Simulation summary

DFT (PBEsol) run on SrAu5Zn [I-4m2], (100) surface, 3.6 Å film finished: electron work function = 4.89 eV
hybrid DFT (HSE06) run on ZnNiRhHf [I-4m2], (100)-oriented surface, 4.0-Å-thick slab finished: density of states N(E) averaged over approximately EF ± 0.2 eV = 0.527 states/eV per atom
DFT (r2SCAN) run on NiCoV2Si2 [R-3m], neutral vanadium-on-Ni antisite, 24 atoms/cell (remark: doubtful) finished: density of states N(E) averaged over approximately EF ± 0.4 eV = 0.650 states/eV per atom, spin polarisation near the Fermi level = -10.74 %, M_tot per cell = 2.045 μ_B, maximum local spin moment = 1.295 μ_B
r2SCAN+rVV10 run on Sc2PbZrO6 [R3], neutral Zr vacancy, 70-atom cell, from the pure elements (remark: doubtful: it includes the strain energy of another functional's geometry) finished: formation energy = 12.67 eV
DFT (r2SCAN) run on h-InYO3, La on the Y site (site 2 of 2), site fraction 1/6 finished: unit-cell parameter a = 6.339 Å, lattice parameter c = 12.30 Å, average distance from the dopant site to its 7 nearest neighbors = 2.475 Å, change in cell volume per atom = 1.860 %
hybrid DFT (HSE06) run on Ti3La4O12 [R-3], Pd on the Ti site (site 1 of 2), site fraction 1/6 finished: calculated widest gap in the density of states around EF = 3.787 eV, calculated energy of the lowest unoccupied state relative to the highest occupied state = 3.787 eV; vs experimental value: Ti3La4O12 (R-3): optical gap 3.9 eV (at an unstated temperature, from a diffuse-reflectance Tauc plot, on a powder)
DFT-LDA run on Ga2SiSe [I-42d], (110)-oriented surface, 4.0-Å-thick slab finished: ionization energy = 5.47 eV
DFT (r2SCAN) run on Ti3CrC3N [Cm], neutral N vacancy, 32 atoms/cell finished: density of states N(E) averaged over approximately EF ± 0.4 eV = 0.248 states/eV per atom, spin polarisation near the Fermi level = -1.23 %, M_tot per cell = 1.415 μ_B, maximum local spin moment = 2.104 μ_B
DFT (r2SCAN) run on NbW2 [Fd-3m] finished: unit-cell parameter a = 7.485 Å
HSEsol run on LaAu4AgGa2 [R-3m], (11-20) surface, 11.1 Å film (remark: doubtful) finished: density of states N(E) averaged over approximately EF ± 0.2 eV = 0.361 states/eV per atom
DFT-LDA run on Ca2Pd6Sn [P-3m1], (0001) surface, 11.9 Å film finished: density of states N(E) averaged over approximately EF ± 0.2 eV = 0.308 states/eV per atom
TM run on AuNiPdTi, thin (100)-oriented layer, around 8 Å in thickness finished: electron work function = 4.53 eV
DFT (r2SCAN) run on Mg3HfAu4 [P4/mmm], (110) surface, 6.9 Å film finished: density of states N(E) averaged over approximately EF ± 0.2 eV = 0.521 states/eV per atom
DFT (r2SCAN) run on CuScSe2, thin (110)-oriented layer, thickness ≈ 11 Å, indices referred to the ordered cell, S substituted for the outermost Se finished: electron affinity χ = 4.06 eV
vdW-DF2 run on BiNi2S [Pmma], 2D sheet, 2 layers thick finished: electron work function = 4.47 eV
hybrid DFT (HSE06) run on TlKTe2 [I4/mcm] finished: calculated widest gap in the density of states around EF = 0.849 eV, calculated energy of the lowest unoccupied state relative to the highest occupied state = 0.849 eV
PET-OMAD-S (machine-learned potential) run on Au2W5Ta [P-4m2] finished: polycrystalline transverse sound velocity = 1.907 km/s, θD from the mean sound velocity = 253.8 K
DFT (PBEsol) run on In2Ba4TeSe7 [P1] finished: density of states N(E) averaged over approximately EF ± 0.4 eV = 0.073 states/eV per atom
vdW-DF-cx run on Al3PdCo2Zr3 [P-62m], (10-10)-oriented surface, 6.0-Å-thick slab (remark: doubtful: it includes the strain energy of another functional's geometry) finished: surface energy γ = 2.55 J/m^2
DFT (r2SCAN) run on La3PdSn3Ge2 [P-62m] finished: density of states N(E) averaged over approximately EF ± 0.2 eV = 0.535 states/eV per atom
vdW-DF3-opt2 run on Zn4NbTi [F-43m], neutral Nb vacancy, pure-element reservoirs, 24-atom supercell (remark: doubtful: it includes the strain energy of another functional's geometry) finished: formation energy = 1.78 eV
DFT-LDA run on ZrCu2Rb2S4 [C2/m], (010)-oriented surface, 7.6-Å-thick slab finished: ionization energy = 4.39 eV
HISS+SOC run on BaHfAs2 [R-3m], (11-20) surface, 4.0 Å film finished: electron affinity χ = 2.52 eV
hybrid DFT (HSE06) run on Ga3NaK2Te6 [C2/m] (remark: doubtful: it includes the strain energy of another functional's geometry) finished: formation enthalpy = -0.55 eV atom⁻¹